Computed values

Ag6GeSO8 (space group I41/amd) | MACE-MPA-0 (machine-learned potential) | volume 14.7 Å3/atom; vs measured: volume 14.42 Å³/atom (diffraction)